CoNiGeS<sub>4</sub> [#8]
functional: MACE-MPA-0 (machine-learned potential)
volume per atom: 17.3 Å3/atom

In<sub>2</sub>GaNAs<sub>2</sub> [#44]
functional: DFT (LDA)
volume per atom: 21.0 Å3/atom

Th<sub>2</sub>SbN<sub>2</sub> [#139], -1% biaxial strain in the (001) plane
functional: r2SCAN+SOC
volume per atom: 22.4 Å3/atom
expt.: unstrained Th2SbN2 (I4/mmm): volume = 22.25 Å³/atom (diffraction)

PbMgS<sub>2</sub> [#187]
functional: rev-vdW-DF2
volume per atom: 29.7 Å3/atom

zinc selenide, +2% biaxial strain in the (111) plane
functional: Stillinger-Weber (force field)
volume per atom: 23.3 Å3/atom
expt.: unstrained ZnSe (F-43m): volume = 22.55 Å³/atom (diffraction)

WSSe [P-6m2]
functional: DFT (LDA)
volume per atom: 18.2 Å3/atom

Ag<sub>2</sub>InSn [#123], +2% biaxial strain in the (001) plane
functional: DFT (PBEsol)
volume per atom: 20.7 Å3/atom

Nd2Fe13Co4B2 [C2/m]
functional: DFT (PBE)
volume per atom: 13.0 Å3/atom

scheelite-type barium tungstate
functional: DFT (r2SCAN)
volume per atom: 16.9 Å3/atom

RuCoSi<sub>2</sub> [#123]
functional: DFT (PBEsol)
volume per atom: 11.4 Å3/atom

CGe<sub>2</sub>Si<sub>5</sub> [#160]
functional: DFT (PBE)
volume per atom: 18.6 Å3/atom

cubic double perovskite strontium zinc tungstate
functional: DFT (PBE)
volume per atom: 13.0 Å3/atom
expt.: volume = 12.59 Å³/atom (diffraction)

HfZr<sub>3</sub>O<sub>8</sub> [#115]
functional: DFT (PBE)
volume per atom: 11.5 Å3/atom

Mg<sub>5</sub>CdO<sub>6</sub> [#12]
functional: DFT (PBEsol)
volume per atom: 10.0 Å3/atom

BaBiO2Cl [Cmcm], +2% biaxial strain in the (001) plane
functional: r2SCAN+D4
volume per atom: 22.5 Å3/atom

HfV<sub>2</sub>TiO<sub>8</sub> [#35]
functional: DFT (PBEsol)
volume per atom: 10.5 Å3/atom

LaYV<sub>2</sub>O<sub>6</sub> [#31]
functional: SevenNet-0 (machine-learned potential)
volume per atom: 12.2 Å3/atom

RbNaSeO<sub>4</sub> [#164]
functional: MACE-MPA-0+D3(BJ) (machine-learned potential)
volume per atom: 16.3 Å3/atom

TiMo<sub>7</sub> [#12], -3% uniaxial strain along [001]
functional: DFT (r2SCAN)
volume per atom: 15.5 Å3/atom

EuAu2Sn [Fm-3m]
functional: DFT (PBEsol)
volume per atom: 21.7 Å3/atom

AuAgCo<sub>2</sub>In<sub>2</sub> [#187]
functional: PET-OMat-S (machine-learned potential)
remark: not the ground state
volume per atom: 17.3 Å3/atom

InPS4 [I-4], -1.5% biaxial strain in the (100) plane
functional: DFT (r2SCAN)
volume per atom: 24.5 Å3/atom
expt.: unstrained InPS4 (I-4): volume = 23.87 Å³/atom (diffraction)

Ca<sub>4</sub>ZnO<sub>5</sub> [#139]
functional: rigid-ion Morse (force field)
volume per atom: 12.9 Å3/atom

vacancy-ordered double perovskite cesium hafnium iodide
functional: DFT (PBEsol)
volume per atom: 42.5 Å3/atom
expt.: volume = 43.46 Å³/atom (diffraction)